Task: estimate the PBEsol result for Ca1 O14 Sn3 Ta4 (R3̄m, no. 166).
Answer: E_form -2.51 eV per atom

Task: estimate the PBE+D3(BJ) result for Hf1 S2 Se2 Sn1 (Pm, no. 6).
Answer: E_form -0.93 eV per atom

Q: What does MACE-MPA-0 (machine-learned potential) give for a 2D sheet of Sb1 Sc1 Se1 Te2 (R3m, no. 160) (thickness 1 layer) (remark: doubtful: it includes the strain energy of another functional's geometry)?
A: The E_form is -0.76 eV per atom.

Q: What does LDA give for C1 Ge3 Si1 (Cm, no. 8)?
A: The E_form is 0.32 eV per atom.

Q: What does LDA give for W4S4Se3Te (Pm) (remark: doubtful: it includes the strain energy of another functional's geometry)?
A: The E_form is -0.75 eV per atom.

Task: estimate the PBEsol result for Al1 In3 N10 Sc6 (Pm, no. 6).
Answer: E_form -1.29 eV per atom

Task: estimate the PBE result for trigonal LiNbO₃ (remark: doubtful: it includes the strain energy of another functional's geometry).
Answer: E_form -2.61 eV per atom
As measured, it has a formation enthalpy of -1342 kJ/mol (rhombohedral, powder, 298 K, oxide melt solution calorimetry with thermochemical cycle).

Task: estimate the PBEsol result for Tl4Br3Cl (Pm-3m).
Answer: E_form -0.89 eV per atom

Q: What does PBEsol give for M'-YTaO₄?
A: The E_form is -3.36 eV per atom.
Measurements on it find a formation enthalpy of -2067 kJ/mol, or -3.571 eV/atom (M' monoclinic, powder, 298 K, oxide melt solution calorimetry with literature oxide enthalpies).

Task: estimate the PBEsol+D3(BJ) result for α-PbO2-type GeO2 (Pbcn) (remark: doubtful: it includes the strain energy of another functional's geometry).
Answer: E_form -1.81 eV per atom
Experiment gives GeO2 (phase not stated) a formation enthalpy of -580 kJ/mol (298 K).

Task: estimate the PBE result for TiMo2WFe8 (P3m1) (remark: doubtful: it includes the strain energy of another functional's geometry).
Answer: E_form 0.00 eV per atom

Task: estimate the PBEsol result for Ga1 Li1 S1 Se1 (Cm, no. 8).
Answer: E_form -0.84 eV per atom

Task: estimate the r2SCAN result for Cl3 I1 Sr2 (P6̄m2, no. 187).
Answer: E_form -2.42 eV per atom

Task: estimate the SevenNet-0 (machine-learned potential) result for Al2 Ga1 In1 O6 (R3, no. 146).
Answer: E_form -2.33 eV per atom

Task: estimate the PBE+D3(BJ) result for a 2D sheet of Mo1 Re1 Se4 (Cm, no. 8) (thickness 1 layer).
Answer: E_form -0.30 eV per atom

Q: What does LDA give for Pd3Cu3In2 (Pmm2) (remark: doubtful: it includes the strain energy of another functional's geometry)?
A: The E_form is -0.28 eV per atom.

Q: What does PBE+SOC give for SnPbSi4Ge6 (P1) (remark: doubtful: it includes the strain energy of another functional's geometry)?
A: The E_form is 0.12 eV per atom.

Q: What does PBE give for VSn3O8 (Immm)?
A: The E_form is -1.79 eV per atom.

Task: estimate the PBE+rVV10L result for AlIn7P6As2 (C2) (remark: doubtful: it includes the strain energy of another functional's geometry).
Answer: E_form -0.24 eV per atom

Task: estimate the PBEsol result for pyrochlore Lu₂Zr₂O₇ (remark: doubtful).
Answer: E_form -3.47 eV per atom

Task: estimate the r2SCAN+rVV10 result for a 2D sheet of Mo1 Re1 S2 Te2 (Cm, no. 8) (thickness 1 layer) (remark: doubtful: it includes the strain energy of another functional's geometry).
Answer: E_form -0.32 eV per atom

Q: What does PBE give for Cs₂AgInCl₆ double perovskite (remark: doubtful: it includes the strain energy of another functional's geometry)?
A: The E_form is -1.41 eV per atom.

Q: What does PBEsol give for Al1 C1 Nb1 Ti1 (P6̄m2, no. 187)?
A: The E_form is -0.71 eV per atom.

Task: estimate the PBEsol result for Ge1 Si1 Sn2 (R3m, no. 160).
Answer: E_form 0.07 eV per atom